First-principles data

HSE gives InHgCuTe$_{3}$ (P2$_{1}$, no. 4) a net magnetization of 0.0 Bohr magnetons per atom.
r²SCAN+rVV10 predicts that Bi2InO6 (P42/mnm) has a bulk elastic modulus of 159 GPa.
r²SCAN gives the (20-1) surface of BaLa4Si3O13 (P21/m) a surface energy of 1.1 J m-2.
r²SCAN+rVV10 gives AlSeBr (R3m, no. 160) a net magnetization of 0.0 Bohr magnetons per atom.
r²SCAN predicts that MgSn(BO3)2 (R-3) has a mean atomic volume of 10 A^3/atom. Measurements on it find a volume of 9.55 Å³/atom (diffraction).
r²SCAN+rVV10 predicts that GaRe2Se5 (P-1) has a mean atomic volume of 22 A^3/atom.
G0W0@r²SCAN, with spin-orbit coupling where it matters, at 300 K predicts that Ra2ZrO4 (I4/mmm) has a G0W0 hole density-of-states effective mass of 4.38 m_e.
r²SCAN predicts that the (221) surface of ZnH2 (P42/mnm) has an ionisation energy of 5.7 eV.
r²SCAN+U predicts that 3R-ScCuO$_{2}$ has a maximum zone-center phonon frequency without the nonanalytic correction of 693 1/cm, a fraction of the total IR intensity in the strongest line of 71 %, an I$_{IR}$ of the most intense line of 2117 km/mol per formula unit, a total integrated infrared absorption intensity per unit volume of 58.78 km/mol per Å³ and a ν (strongest IR line) of 352 1/cm.
r²SCAN predicts that orthorhombic SnCa$_{2}$ has a rigidity modulus of 19 GPa and a tensile modulus of 49 GPa.
r²SCAN gives Tc$_{4}$ZrSc (11$\bar{2}$0) (P6$_{3}$mc, no. 186) a work function φ of 4.2 eV.
GGA-PBEsol predicts that RhO$_{2}$ (I4/m, no. 87) has a ħω_p (minimum over directions) of 0.89 eV, a plasma frequency maximized over polarization directions of 1.16 eV, an ω$_{p}$,a of 0.89 eV, a ħω_p,b of 0.89 eV, a plasma frequency for light polarized along c of 1.16 eV and an RMS Fermi velocity v$_{F}$,rms of 0.89 10⁵ m/s.
r²SCAN gives BeHoB$_{4}$ (Cmmm, no. 65) a ρ(300 K) of 12 micro-ohm cm.
GGA-PBEsol gives Sn$_{2}$InY (212) (P4/mmm, no. 123) a work function φ of 3.9 eV.
r²SCAN predicts that LiSi$_{11}$B$_{6}$ (P$\bar{1}$, no. 2) has a bulk elastic modulus of 93 GPa.
r²SCAN gives the (110) surface of Zn2TiGeN4 (Pc) (remark: may be polar) a surface energy of 1.8 J m-2.
vdW-DF-cx predicts that TaNb3S8 (P-6m2) has a mean atomic volume of 19 A^3/atom.
r²SCAN+U predicts that VO$_{2}$F (Pmm2, no. 25) has a net magnetization of 0.0 Bohr magnetons per atom.
Boltzmann equation in r²SCAN+rVV10, with Nb's mass set to 50.9 gives Ru2NbIn (Fm-3m) (temperature: 300, mass of: Nb, mass: 50.9) a mean relative phonon linewidth at 300 K (BTE, r2SCAN, one element's mass changed) of 0.39 %, a wave-like tunneling fraction of the lattice thermal conductivity at 300 K from the Boltzmann transport equation in r2SCAN with the mass of one element altered of 0.88 %, a Γ$_{4ph}$/Γ$_{total}$ of heat-carrying phonons at 300 K (r2SCAN, BTE, mass of one element changed) of 4.5 % and a phonon mean free path at 50% cumulative lattice thermal conductivity at 300 K (BTE, r2SCAN, one element's mass changed) of 28.7 nm.
r²SCAN gives PtPo$_{7}$O$_{16}$ (C2, no. 5) (temperature: 300) a largest principal value of the r2SCAN BTE lattice thermal conductivity tensor at 300 K of 1.76 W/mK, a lattice contribution to the thermal conductivity at 300 K (directional average, single isotope per element, r2SCAN + BTE) of 1.57 W/mK, a proportion of heat-carrying phonon scattering due to four-phonon interactions in an r2SCAN BTE calculation at 300 K of 8.2 %, a phonon mean free path at 50% cumulative lattice thermal conductivity at 300 K (BTE, r2SCAN) of 27.4 nm, a κ$_{L}$ along a at 300 K (BTE, r2SCAN) of 1.60 W/mK and a κ$_{lat}$,b (300 K, BTE, r2SCAN) of 1.47 W/mK.
r²SCAN predicts that Zn$_{2}$Au (Pnma, no. 62) (wavelength: 633, thickness: 10) has a CIE b* of -1, a chroma C* of 7, a solar absorptivity of a planar surface of 23 %, a visible light transmittance of a film 10 nm thick of 27 %, a width of the photon-energy interval showing hyperbolic behaviour of 0.00 eV and a 633 nm reflectivity contrast between light polarizations of 7 points.
r²SCAN gives LiAuGe2Cl6 (R-3) (remark: with a line 80% as strong at 126 cm⁻¹) a position of the strongest Raman peak between 120 and 400 cm⁻¹ of 217 1/cm.
HSE predicts that CoZn$_{7}$Te$_{8}$ (F$\bar{4}$3m, no. 216) has a theoretical energy gap including spin-orbit interaction of 1.94 eV.
r²SCAN predicts that Sn$_{3}$ZrO$_{8}$ (Pmn2$_{1}$, no. 31) has a proportion of the positive part of the thermal expansion coefficient α at 300 K cancelled by phonons with Grüneisen parameter γ < 0, from the r2SCAN functional of 16 % and an orientationally averaged coefficient of linear thermal expansion α$_{L}$ at 300 K from fully quasiharmonic r²SCAN calculations of 3.4 10⁻⁶/K.